- intermetallic Sc2Co7NiAl2 (Pm), dopants on mutually distant sites: PET-OMat-S (machine-learned potential) energy of the pair relative to the two isolated defects -0.020 eV
- YTaN2O (Pnma), (100) face, 5.7 Å thin film: HISS+SOC calculated band gap 3.57 eV; vs experiment: bulk YTaN2O (alloy, Pnma): band gap = 2.1 eV (diffuse reflectance)
- intermetallic Cu3Ni3Sn2 (Pm): MACE-MPA-0 (machine-learned potential) transverse wave speed cT in a polycrystalline solid 2.215 km s⁻¹, Debye temperature from elastic wave velocities 311.1 K
- A15 V3Pd, Ag replacing vanadium, 1/24 substitution: r2SCAN density of states N(E) averaged over approximately EF ± 0.4 eV 1.151 states/eV per atom
- B2 TiRu: WC+SOC density of states N(E) averaged over approximately EF ± 0.4 eV 0.306 states/eV per atom
- CsKScInO4 (P-1): SevenNet-l3i5 (machine-learned potential) heat of formation -2.05 eV/atom
- Mg9In2Sn (P4/mmm): LDA density of states N(E) averaged over approximately EF ± 0.4 eV 0.364 states/eV per atom
- magnesium cadmium zinc selenide Mg3Cd2ZnSe6 (P3m1), neutral Cd vacancy (site 1 of 2), supercell size: 48 atoms, reference: pure elements: SevenNet-0 (machine-learned potential) E_form 2.50 eV